crystal & symmetry & system & method & remark & result & observed \\
\hline
ThOsH6 & R-3m & - & MACE-MPA-0 (machine-learned potential) & - & formation energy -0.5 eV per atom & - \\
barium strontium copper oxide BaSrCu$_{3}$O$_{5}$ & Amm2 & -1% biaxial strain in the (001) plane & r2SCAN & - & density of states within about 0.2 eV of the Fermi level 0.319 states/eV per atom; energy relative to the unstrained cell 1.438 meV/atom; mean in-plane stress, positive in tension -1.584 GPa & - \\
hafnium niobium carbide Hf$_{2}$NbC$_{2}$ & R$\bar{3}$m & - & PET-OMAD-S (machine-learned potential) & without LO-TO splitting & highest zone-center phonon frequency 607 cm⁻¹ & - \\
intermetallic TiAgZnIn & P4mm & - & PET-OMAD-S (machine-learned potential) & - & formation energy -0.1 eV per atom & - \\
ilmenite-type zinc metatitanate & R$\bar{3}$ & - & GAM & - & volume 11 Å³ per atom & - \\
intermetallic HfGa$_{2}$Al$_{3}$ & P$\bar{4}$m2 & - & r2SCAN & - & lattice constant a 4.018 Å; lattice constant c 6.596 Å; density 6.220 g/cm³; mean distance to the nearest neighbour 2.623 Å & - \\
anatase TiO2 & I41/amd & - & r2SCAN & - & elastic constant C44 51.43 GPa; Poisson's ratio (Hill average) 0.355; longitudinal speed of sound in a polycrystal 8.534 km/s; transverse speed of sound in a polycrystal 4.050 km/s; elastic Debye temperature 601.7 K & TiO2 (phase not stated): transverse speed of sound = 5.13 km/s (298 K), Debye temperature = 760 K (limit as T approaches 0 K); TiO2 (rutile, P42/mnm): Poisson's ratio = 0.278 (single crystal, 298 K, Hill average from single-crystal constants, ultrasonic pulse), longitudinal speed of sound = 9.15 km/s (polycrystal) \\
sodium indium oxide Na$_{5}$InO$_{4}$ & C2/m & - & HSE06 & - & volume 15 Å³ per atom & - \\
Li$_{4}$Na$_{2}$PSb & Pmm2 & - & HSE06 & - & density 2.298 g/cm³; mean distance to the nearest neighbour 2.659 Å; lattice constant a 4.488 Å; lattice constant b 5.828 Å; lattice constant c 6.256 Å; mean distance from the Na site to its first shell of neighbours 3.625 Å & - \\
La$_{6}$AsP$_{3}$Se$_{2}$ & C2 & - & PET-OMat-S (machine-learned potential) & without LO-TO splitting & highest zone-center phonon frequency 247 cm⁻¹ & - \\
theta-tantalum nitride & P$\bar{6}$m2 & - & OFR2 & - & volume 11 Å³ per atom & volume = 10.78 Å³/atom (diffraction) \\
alpha-quartz GeO2 & P3121 & +2.25% shear strain between [1-100] and [11-20] & PBEsol & - & energy relative to the unstrained cell 0.367 meV/atom; shear stress 0.384 GPa & - \\
Nb6IrPd & I4/mmm & - & PET-OMat-S (machine-learned potential) & - & elastic constant C44 48.85 GPa; Poisson's ratio (Hill average) 0.383; longitudinal speed of sound in a polycrystal 5.002 km/s; transverse speed of sound in a polycrystal 2.176 km/s; elastic Debye temperature 282.0 K & - \\
Bi$_{5}$SbAs$_{3}$Se$_{3}$ & Cm & - & MACE-MPA-0 (machine-learned potential) & doubtful: it relaxed to a cell whose proportions differ from the given one's by over 8% & elastic Debye temperature 127.7 K & - \\
C15 NbCr2 & Fd-3m & +1.2% uniaxial strain along [110] & PBEsol & - & volume 14 Å³ per atom & unstrained NbCr2 (Fd-3m): volume = 14.13 Å³/atom (diffraction) \\
Al$_{2}$In$_{4}$As$_{3}$P$_{3}$ & P3m1 & - & PET-OMat-S (machine-learned potential) & - & shear modulus (Hill average) 31.49 GPa; Young's modulus (Hill average) 80.07 GPa; elastic constant C11 102.1 GPa; elastic constant C12 41.00 GPa; elastic constant C13 29.52 GPa; elastic constant C33 121.2 GPa & - \\